First-principles data

We ran DFT (r2SCAN) on Au2SiP2 (Cmcm) (external pressure of 3 GPa) and found that its lattice constant a is 3.112 Å, its lattice constant b is 11.14 Å, its lattice constant c is 11.03 Å, its density is 8.405 g/cm³, its mean distance to the nearest neighbour is 2.276 Å and its shortest distance from P to its first shell of neighbours is 2.134 Å. When HfTi3Si2Ge2 (Pm) is calculated with RPBE, the density of states within about 0.2 eV of the Fermi level is 0.310 states/eV per atom. Experiment gives unstrained SrTiO3 (cubic perovskite, Pm-3m) a smallest direct gap of 3.75 eV (Γ-Γ). We ran hybrid DFT (HSE06) on SrTiO3 (Amm2) (+1.6% uniaxial strain along [100], other dimensions held) and found that its theoretical smallest direct gap is 3.794 eV. When CdIn2Se4 (P-42m) (+0.5% isotropic strain within the (001) plane) is calculated with MACE-MPA-0 (machine-learned potential), the volume is 30.9 Å³ per atom. We ran HSE06@PBE on In2Ga2SSe3 (P3m1) (+2% isotropic strain within the (0001) plane) and found that its theoretical band gap is 0.85 eV. We ran DFT (PBEsol) on K4CdAs2 (R-3m) and found that its mean electron mass is 0.23 electron masses. We ran DFT (LDA) on Sr2MoCrO6 (P4/mmm) (+2% isotropic strain within the (001) plane) (remark: not the ground state; doubtful) and found that its energy relative to the unstrained cell is 10.01 meV/atom. When Sb2S2Te (I4/mmm) (at 3 GPa) is calculated with PET-MAD-S 1.6 (machine-learned potential), the volume is 24.2 Å³ per atom. When NaMgGaO3 (C2/c) is calculated with DFT (r2SCAN), the energy of formation is -2.09 eV per atom. We ran DFT (PBE) on Mn3CdZn2 (Cmmm) and found that its net moment is 1.51 μB per atom. When Pd3Pb2S2 (R-3m) is calculated with SCAN (remark: doubtful: it includes the strain energy of another functional's geometry), the energy of formation is -0.49 eV per atom. We ran DFT (LDA) on Mo2SeTe3 (P-3m1) (P-3m1 ordering, 20% unlike pairs) and found that its shear modulus (Hill average) is 33.77 GPa, its Young's modulus (Hill average) is 81.57 GPa, its elastic constant C11 is 149.6 GPa, its elastic constant C12 is 37.84 GPa, its elastic constant C13 is 14.09 GPa and its elastic constant C33 is 51.24 GPa. When ThGeO4 (I41/a) (-1.5% biaxial strain in the (001) plane) is calculated with DFT (r2SCAN), the theoretical band gap is 4.99 eV. When MnFeCo2Ni4 (Pmm2) (-2% uniaxial strain along [100]) is calculated with MACE-MPA-0 (machine-learned potential), the energy relative to the unstrained cell is 1.866 meV/atom and the uniaxial stress, positive in tension is -2.624 GPa. When a sheet of GeSe is calculated with DFT (PBEsol), the mean electron mass is 0.32 electron masses. When NiZn (Pm-3m) (on the lattice of AgZn) is calculated with MACE-MPA-0 (machine-learned potential) (remark: without LO-TO splitting), the top optical phonon is 97 cm⁻¹. We ran DFT (r2SCAN) on Ba8Bi4OH2 (I4/mmm) and found that its volume is 35.5 Å³ per atom. We ran DFT (PBEsol) on HfTi3Si4 (Pmmm) (-0.75% uniaxial deformation along [001]) and found that its lattice constant a is 3.677 Å, its lattice constant b is 4.278 Å, its lattice constant c is 7.549 Å, its density is 6.075 g/cm³, its mean distance to the nearest neighbour is 2.616 Å and its shortest distance from Si to its first shell of neighbours is 2.586 Å. When BiSb3S6 (R3m) is calculated with DFT (LDA), the volume is 23.1 Å³ per atom. When GeSi4C5 (P3m1) is calculated with GFN1-xTB (tight binding) (remark: without LO-TO splitting), the top optical phonon is 772 cm⁻¹. We ran PET-OMat-S (machine-learned potential) on KAgCl2 (P-3m1) (remark: without LO-TO splitting) and found that its top optical phonon is 168 cm⁻¹. Experiment gives unstrained SrPbTi2O6 (alloy, P4mm) a static permittivity of 813 (298 K, dielectric measurement at 100 Hz). We ran DFT (PBEsol) on SrPbTi2O6 (Pmm2) (shear strain of +1.5% between the [001] and [100] directions) and found that its static permittivity is 135.2. We ran PBE+D3 on Bi4AsTe4I (C2/m) (+3% isotropic strain within the (100) plane) and found that its volume is 34.9 Å³ per atom. When Ca2Fe3O5 (C2/m) is calculated with DFT (r2SCAN), the net moment is 0.00 μB per atom. When NbWAs2P2 (Cm) (-1.5% uniaxial deformation along [001]) is calculated with PET-OMat-S (machine-learned potential), the energy relative to the unstrained cell is 2.935 meV/atom and the uniaxial stress, positive in tension is -3.647 GPa. We ran DFT (r2SCAN) on titanite-type MnSi2O5 (ferromagnetic) and found that its largest spin moment on one atom is 4.105 μB. In experiments on Li3Sb (Fm-3m), the smallest direct gap is 3.1 eV (film, optical). We ran DFT (PBEsol) on cubic Li3Sb (+1.2% isotropic strain within the (111) plane) and found that its theoretical smallest direct gap is 2.188 eV. When Pb2TiSnO6 (I4mm) (-1% uniaxial deformation along [100]) is calculated with DFT (PBEsol), the energy relative to the unstrained cell is 0.930 meV/atom and the uniaxial stress, positive in tension is -2.114 GPa. We ran BLYP on CaBi2Pb (P4/mmm) and found that its volume is 34.0 Å³ per atom. We ran SCAN on Ga8P3As2Sb3 (Pm) (remark: doubtful: the gap is so narrow that the bands may be crossed or inverted) and found that its theoretical smallest direct gap is 0.108 eV. We ran DFT (PBE) on K2Ni5Sn3 (I4/mmm) and found that its energy of formation is -0.11 eV per atom. We ran DFT (PBEsol) on Cd2ZnF6 (Immm) (remark: doubtful) and found that its hole mass (harmonic mean over directions) is 3.276 m_e.